DFT results

formula; symmetry; case; theory; remark; result; experimental value
Ba3YInSb4; C2/m; -; r²SCAN; -; volume 37.1 Å³/atom; -
CoNi5; F-43m; double counting: fixed, bands: r2scan, kelvin: 600; r2SCAN+DMFT at 600 K with a fixed double counting, paramagnetic; -; paramagnet's gap by DMFT 0.0 eV; -
Na2CoN; P-3m1; -; r²SCAN; -; "density 3.15 g/cm³; energy above competing phases -50 meV/atom; cohesive energy 3.04 eV/atom"; -
Zn2ZrGeN4; Cm; -; r²SCAN; -; calculated least direct gap 1.79 eV; -
Ni5B3; P4/ncc; -; r²SCAN; -; "density 8.02 g/cm³; energy above competing phases 36 meV/atom; cohesive energy 5.48 eV/atom; states at Fermi level 0.46 per eV per atom"; -
NaAgNb4Br4F24; P-1; -; rev-vdW-DF2; -; volume 17.6 Å³/atom; -
Y7Zn2H10; I4/mmm; -; r²SCAN; -; "energy to give off H2 2.38 eV per molecule; mass that the first step gives off as H2 1.32 %"; -
Ni2Rh2Zn; I4/mmm; -; r²SCAN; -; formation energy -0.08 eV/atom; -
Y4FeAs4O; P-4m2; -; r2SCAN+rVV10; -; volume 21.5 Å³/atom; -
TeSe2; P3m1; -; r2SCAN+D4; -; volume 27.8 Å³/atom; -
BaMnSc2S5; Pbam; -; r²SCAN; -; "density 3.63 g/cm³; cohesive energy 5.14 eV/atom"; -
Mn2FeB6; P63/mmc; -; r²SCAN; the magnetic order is undecided; magnetic moment 0.00 μB/atom; -
Rh2CCl2(0001); P-3m1; -; r²SCAN; -; work function 6.12 eV; -
CuS2; P-421m; -; r2SCAN+rVV10; -; bulk modulus 36 GPa; CuS2 (Pa-3): bulk modulus = 99 GPa (powder, synchrotron X-ray diffraction in a diamond anvil cell to 29.6 GPa)
Ni8ZnSi2; Immm; -; r²SCAN; -; "density 8.13 g/cm³; energy above competing phases 48 meV/atom; cohesive energy 4.68 eV/atom; states at Fermi level 0.55 per eV per atom"; -
Sr2VO4F; Pbca; -; r²SCAN; -; volume 16.0 Å³/atom; -
Sb2Po; P-3m1; -; r2SCAN+rVV10; -; formation energy -0.02 eV/atom; -
Mo2S5; R-3m; -; r2SCAN+rVV10; -; "density 4.49 g/cm³; energy above competing phases 290 meV/atom; cohesive energy 4.47 eV/atom; states at Fermi level 0.32 per eV per atom"; -
MnVSe3F; C2/m; -; r2SCAN+rVV10; -; formation energy -1.31 eV/atom; -
Mn3F8; Cmmm; -; r2SCAN+U; -; "largest atomic moment 3.81 μB; magnetisation 0.95 T; size of the spin polarisation at Fermi level 100 %; lead of parallel spins over the best other order 4 meV per magnetic atom"; -
MoZn3; Pm-3m; -; r²SCAN; -; "density 8.66 g/cm³; energy above competing phases -42 meV/atom; cohesive energy 2.59 eV/atom; states at Fermi level 0.21 per eV per atom"; -
Cs3K7BaSb4; R3m; -; r²SCAN; -; "density 3.41 g/cm³; energy above competing phases 8 meV/atom; cohesive energy 2.00 eV/atom"; -
NiPd2Zn; P4/mmm; -; r²SCAN; -; magnetic moment 0.00 μB/atom; -
ZrMn4Si2; P42/mnm; -; r²SCAN; -; volume 14.2 Å³/atom; -
Cu4TaO4; R-3m; -; r²SCAN; -; volume 11.4 Å³/atom; -
Mn2TeCl2; Ibam; -; r2SCAN+rVV10; -; "shear modulus 9 GPa; Young's modulus 25 GPa"; -
WO2; Pmna; -; r2SCAN+U; -; formation energy -1.82 eV/atom; WO2 (P21/c): formation enthalpy = -587 kJ/mol
Ti5Co2NiC5; Pmma; double counting: fixed, bands: pbesol, kelvin: 600; PBEsol+DMFT at 600 K with a fixed double counting, paramagnetic; -; "paramagnet's gap by DMFT 0.0 eV; mass enhancement by DMFT 1.81; electronic heat capacity coefficient γ by DMFT, per formula unit 40.3 mJ/(mol K²); paramagnet's largest lasting local moment along one axis by DMFT 0.69 μB; largest instantaneous local moment along one axis by DMFT 1.57 μB"; -
SrYO2; P2/m; -; r²SCAN; -; "density 4.71 g/cm³; energy above competing phases 156 meV/atom; cohesive energy 5.92 eV/atom; states at Fermi level 0.07 per eV per atom"; -
Bi2Cu2Se5; P-3m1; -; r2SCAN+rVV10; -; calculated band gap 0.00 eV; -
CaMgFe2O5; Cmcm; -; r2SCAN+U; -; magnetic moment 0.00 μB/atom; -
WBi3; P4/nmm; -; r2SCAN+rVV10; -; formation energy 0.07 eV/atom; -